MS-PBEl predicts that chalcopyrite magnesium silicon phosphide (+1% uniaxial strain along [100]) has a volume of 21 Å³/atom. Experimentally, unstrained MgSiP2 (I-42d) has a volume of 20.65 Å³/atom (diffraction).
DFT (LDA) gives tetragonal ZrAl$_2$Ge (I4/mmm) a density of states within about 0.2 eV of the Fermi level of 0.408 states/eV per atom and a mean Fermi velocity of 5.076 10⁵ m/s.
MVS gives orthorhombic iron orthoniobate (Pnc2) (remark: not the ground state) a largest spin moment on one atom of 4.170 μB.
DFT-HSE06 gives Ca2AuO2Br (R-3m) (-4.5% biaxial strain in the (0001) plane, other dimensions held) a calculated band gap of 3.9 eV.
rev-vdW-DF2 gives Mg2ScAu (F-43m) a volume of 19 Å³/atom.
r2SCAN+SOC predicts that hexagonal MgZr$_3$ (P6$_3$/mmc) has a formation energy of 0.0 eV/atom.
r2SCAN+D3(BJ)-ATM gives NbSbP₂O₁₀ (P4mm) (remark: without LO-TO splitting) a highest zone-center phonon of 1181 cm-1.
GFN1-xTB (tight binding) gives tetragonal Pd$_7$Zn (I4/mmm) a bulk modulus of 119 GPa.
MS-B86bl gives Ta4AlGe (I422) a density of states within about 0.4 eV of the Fermi level of 0.613 states/eV per atom.
DFT-r2SCAN gives Ba₂IrZnO₆ (Fm3̄m, cubic) (-2% equibiaxial strain in (001)) (remark: not the ground state) a density of 7.992 g/cm³, a mean distance to the nearest neighbour of 2.119 Å, a shortest distance from O to its first shell of neighbours of 1.929 Å, a longest distance from O to its first shell of neighbours of 2.202 Å and a strain normal to the (001) plane of 2.458 %.
DFT-PBEsol predicts that trigonal ordered Ba$_{0.5}$Ca$_{0.5}$LiP (P$\bar{3}$m1) has an elastic Debye temperature of 388.2 K.
DFT-PBEsol predicts that rhombohedral Ba$_3$Sc$_4$O$_9$ (R$\bar{3}$) (remark: doubtful: the cell's symmetry or starting geometry may have kept it from a lower structure) has a lowest optical phonon at the zone centre (negative if imaginary) of -62.79 cm⁻¹ and a mean electronic relative permittivity of 4.767.
LDA (VWN) gives cubic BaTaO$_3$ (Pm$\bar{3}$m) (on the lattice of BaScO3) a calculated band gap of 0.0 eV.
r2SCAN+D3(BJ) predicts that trigonal AsP (P$\bar{3}$m1) has a density of states within about 0.4 eV of the Fermi level of 0.114 states/eV per atom.
DFT-r2SCAN gives rhombohedral ordered In$_{0.5}$Al$_{0.5}$P$_{0.75}$As$_{0.25}$ (R3m) (+1% uniaxial strain along [0001]) a volume of 24 Å³/atom.
DFT-r2SCAN gives orthorhombic ordered In$_{0.25}$Al$_{0.75}$P (Pmm2) a volume of 22 Å³/atom.